Calculated properties

CrTiCN [P4mm, no. 99] / r²SCAN / total magnetic moment per atom 0.60 μB per atom
ZrCo$_2$P$_2$ [Fmmm, no. 69] / optPBE-vdW / total magnetic moment per atom 0.21 μB per atom
VCo$_5$Cu$_2$ [I4/mmm, no. 139] / GGA-PBEsol (remark: doubtful) / total magnetic moment per atom 0.59 μB per atom
NiAu$_2$, (001)-cut slab, ~13 Å thick / GGA-PBEsol / total magnetic moment per atom 0.10 μB per atom
Y2Co2In [C2/c] / LDA / total magnetic moment per atom 0.08 μB per atom
Fe$_3$CoNi [P4mm, no. 99] / r²SCAN / total magnetic moment per atom 2.08 μB per atom
BaSrCrO$_4$(100) [P2$_1$/m, no. 11], film 11.1 angstroms in thickness / HSEsol / total magnetic moment per atom 0.29 μB per atom
Mn$_2$AlSi, (100)-cut slab, roughly 8 angstroms thick, using the ordered phase's crystallographic axes, outermost aluminum atoms replaced by zinc / GGA-PBEsol / total magnetic moment per atom 1.17 μB per atom
IrCo$_4$Pt(10$\bar{1}$0) [P$\bar{3}$m1, no. 164], film 4.5 angstroms in thickness / r²SCAN / total magnetic moment per atom 1.51 μB per atom
BaFeTeO$_6$(11$\bar{2}$0) [P312, no. 149], film 7.6 angstroms in thickness / HLE16 / total magnetic moment per atom 0.44 μB per atom
RhCo$_2$Ni(110) [P4mm, no. 99], film 5.4 angstroms in thickness / rMS-RPBEl / total magnetic moment per atom 1.41 μB per atom
Ti$_2$IrCo$_2$PtAl$_2$ [P$\bar{4}$m2, no. 115] / N12 / total magnetic moment per atom 0.31 μB per atom
CaNi$_2$(10$\bar{1}$0) [P6$_3$/mmc, no. 194], film 4.3 angstroms in thickness / HSE03 / total magnetic moment per atom 0.44 μB per atom
Fe$_4$Pt$_3$Ni(110) [P4/mmm, no. 123], film 3.8 angstroms in thickness / HSEsol (remark: doubtful: the cells may be in different spin or electronic states, so their differences needn't come from the stated change) / total magnetic moment per atom 1.91 μB per atom
D019 Fe$_3$Ge(10$\bar{1}$1) [P6$_3$/mmc, no. 194], film 15.1 angstroms in thickness / WC / total magnetic moment per atom 1.53 μB per atom
L12 Fe3Ga [Pm-3m] / HSE03 / total magnetic moment per atom 2.12 μB per atom
Mn$_4$RhCo$_3$(100) [I4/mmm, no. 139], film 8.1 angstroms in thickness / r²SCAN / total magnetic moment per atom 2.50 μB per atom
La$_2$FeAlO$_6$(100) [I4/m, no. 87], film 5.4 angstroms in thickness / r²SCAN+rVV10 (remark: not the ground state) / total magnetic moment per atom 0.50 μB per atom
Cs$_2$InCrI$_6$ [Fm$\bar{3}$m, no. 225] / PBEsol+U (remark: not the ground state) / total magnetic moment per atom 0.30 μB per atom
PdCo$_2$Ge$_2$(100) [P4/mbm, no. 127], film 13.6 angstroms in thickness / LDA / total magnetic moment per atom 0.11 μB per atom
WIr$_3$Co$_2$ [C2/m, no. 12] / EV93 / total magnetic moment per atom 0.52 μB per atom
U$_2$N$_2$Te(101) [I4/mmm, no. 139], film 3.7 angstroms in thickness / HISS / total magnetic moment per atom 0.80 μB per atom
BaPb$_3$V$_2$O$_8$ [Amm2, no. 38] / HSE / total magnetic moment per atom 0.14 μB per atom
RhCo, (110)-cut slab, ~9 Å thick ({100} of the parent cubic lattice), outermost Co replaced by Al / HSE / total magnetic moment per atom 0.95 μB per atom
TiAu$_3$Zn$_3$(0001) [R$\bar{3}$, no. 148], film 12.0 angstroms in thickness / GGA-PBEsol / total magnetic moment per atom 0.02 μB per atom
Ti$_2$NiAl$_3$, (10$\bar{1}$0)-cut slab, roughly 9 angstroms thick, using the ordered phase's crystallographic axes, outermost aluminum atoms replaced by silicon / GGA-PBEsol / total magnetic moment per atom 0.18 μB per atom
MnPt$_5$As [P4/mmm, no. 123] / r²SCAN / total magnetic moment per atom 0.68 μB per atom [experimental value: saturation moment per atom = 0.5059 μB (tetragonal MgPt5As-type, powder, 1.8 K, field-dependent magnetisation)]
Dy$_2$Pd$_2$Cd [P4/mbm, no. 127] / HSE / total magnetic moment per atom 2.08 μB per atom
Fe4Ni5 [Immm], (010) surface, 4.4 Å film / GGA-PBEsol (remark: doubtful: a label or description may not fit the structure that was computed) / total magnetic moment per atom 1.72 μB per atom
YVGe [P4/nmm, no. 129] / GGA-PBEsol / total magnetic moment per atom 0.17 μB per atom
Co$_2$PtNi(100) [I4/mmm, no. 139], film 3.6 angstroms in thickness / r²SCAN+rVV10 / total magnetic moment per atom 1.34 μB per atom
MnNi$_5$(10$\bar{1}$0) [P$\bar{6}$2m, no. 189], film 14.8 angstroms in thickness / r²SCAN / total magnetic moment per atom 1.22 μB per atom